First-principles data

| compound | symmetry | system | functional | remark | result | expt. |
|---|---|---|---|---|---|---|
| MgZn3O4 | Pm | +2.25% shear strain between [001] and [100] | PBE0@PBE | - | calculated electronic band gap 3.84 eV | MgZn3O4 (alloy, P63mc): band gap 3.83 eV (film, optical absorption) |
| H2CdO2 | - | ultrathin sheet, biaxially strained in plane by -1% | HSE06@PBE | - | electron affinity (EA) 1.79 eV | - |
| Li2MgMn3O8 | R-3m | +1.2% uniaxial deformation along [0001] | GGA-PBEsol | - | highest spin magnetic moment among all atomic sites 2.766 μ_B; energy relative to the unstrained structure 0.611 meV atom⁻¹; axial stress under uniaxial loading (tensile positive) 2.054 GPa | unstrained Li2MgMn3O8 (cation-ordered cubic spinel, P4332): ordered moment 3 μB (powder, for Mn, 1.8 K, SQUID magnetisation isotherm up to 7 T) |
| CsRbSnCl6 | F-43m | - | GGA-PBE | without LO-TO splitting | highest-frequency Γ mode without LO–TO splitting 282 cm-1 | - |
| InGaPAs | P3m1 | - | PBE+D3(BJ) | - | lowest ω_opt(Γ) (< 0 if imaginary) 50.11 cm-1 | - |
| Hf8N5 | P-4m2 | +3.6% uniaxial deformation along [001] | r²SCAN | - | unit cell dimension a 4.451 Å; lattice parameter c 9.467 Å; ρ_calc 13.26 g/cm³; mean nearest-neighbour (NN) spacing 2.219 Å; minimum first-shell distance around Hf 2.199 Å; distance from hafnium to the furthest atom in its first coordination sphere 2.445 Å | - |
| gallium selenide | - | ultrathin sheet, uniaxial strain ε_xx = +1.5%, x ∥ shortest lattice vector | r²SCAN | - | mean nearest-neighbour (NN) spacing 2.451 Å; height difference Δz between the highest and lowest atoms 4.735 Å; minimum first-shell distance around Se 2.462 Å; distance from selenium to the furthest atom in its first coordination sphere 2.474 Å; transverse in-plane strain ε_trans -0.366 % | - |
| In5PAs4 | I-4m2 | -1.5% uniaxial strain along [110] | r²SCAN | - | average Poisson strain 0.537 % | - |
| Cs4RhCuC4 | P-3m1 | +4.5% biaxial strain in the (11-20) plane | HSE03 | - | calculated direct gap E_g,dir 1.399 eV | - |
| Rb2ScAgCl6 | P4/mmm | +1% uniaxial deformation along [110] | GGA-PBE | doubtful | m_e* 3.37 m_e | - |
| BiInH6 | P4/mmm | P4/mmm ordering, 67% unlike pairs | MACE-MPA-0 (machine-learned potential) | - | V/N 16.3 Å³ per atom | - |
| ScTiN2 | P3m1 | - | GGA-PBEsol | - | E_form -2.04 eV per atom | - |
| SbTaBr8 | P2/m | - | PBE+D3(BJ) | - | calculated electronic band gap 0.36 eV | - |
| V2Se5 | I4/mmm | under 6 GPa | r2SCAN+rVV10 | doubtful: the k-mesh, or the interpolation on it, may be too coarse | average DOS within approximately ±0.2 eV of the Fermi level 0.647 states/eV per atom | - |
| LiRuCd2 | Fm-3m | - | GGA-PBE | - | average Fermi velocity 4.324 10⁵ m/s | - |
| AuAlI4 | R-3m | - | LDA | - | average DOS within approximately ±0.2 eV of the Fermi level 0.804 states/eV per atom | - |
| Fe3Pt2Ni3 | Pmmm | - | GGA-PBE | - | distance from iron to the furthest atom in its first coordination sphere 2.621 Å | - |
| AgLi3Se2 | R-3m | - | LAK | - | calculated direct gap E_g,dir 2.313 eV | - |
| TaWSSe3 | P3m1 | - | PBE+D3(BJ) | - | unit cell dimension a 3.322 Å; lattice parameter c 12.52 Å; ρ_calc 8.799 g/cm³; mean nearest-neighbour (NN) spacing 2.520 Å | - |
| ZrVN2 | P4/mmm | - | GGA-PBEsol | - | unit cell dimension a 3.083 Å; lattice parameter c 4.363 Å; ρ_calc 6.816 g/cm³; mean nearest-neighbour (NN) spacing 2.180 Å; minimum first-shell distance around V 2.180 Å; distance from vanadium to the furthest atom in its first coordination sphere 2.181 Å | - |
| SnSi2O6 | C2 | under biaxial strain of +1.2% in the (100) plane | HSE06@PBE | - | calculated direct gap E_g,dir 5.407 eV | - |
| RePtS2Te2 | Imm2 | - | GGA-PBEsol | - | V/N 23.1 Å³ per atom | - |
| GeSi7 | Cm | at 1 GPa | GFN1-xTB (tight binding) | - | lowest ω_opt(Γ) (< 0 if imaginary) 79.96 cm-1 | - |
| Pd5NiTe6 | P-3m1 | -2.25% uniaxial strain along [0001], other dimensions held | MS2 | - | average DOS within approximately ±0.4 eV of the Fermi level 0.550 states/eV per atom | - |